crystal  space group  case  measured  functional  remark  result
yttrium boride (YB6)  Pm-3m  point defect Hf_Y, site fraction 1/8  -  optB88-vdW  -  density of electronic states g(E) within roughly 0.4 eV on either side of the Fermi level 0.124 states/eV per atom
(110)-oriented zinc blende ZnTe surface  -  4.4-Å-thick slab  ZnTe (F-43m): electron affinity = 3.53 eV  HSE06  -  electron affinity 2.8 eV
β-InSe  P63/mmc  As substituting for Se, 1 in 16  -  PBE+rVV10L  doubtful: it includes the strain energy of another functional's geometry  substitution energy 1.5 eV
InGa3Se2S2  P3m1  Te substituting for S (next to 3 Ga), 1 in 8  -  PBE+D3  -  calculated largest E_g near the Fermi energy 0.968 eV; calculated gap between the highest occupied and lowest unoccupied levels 0.968 eV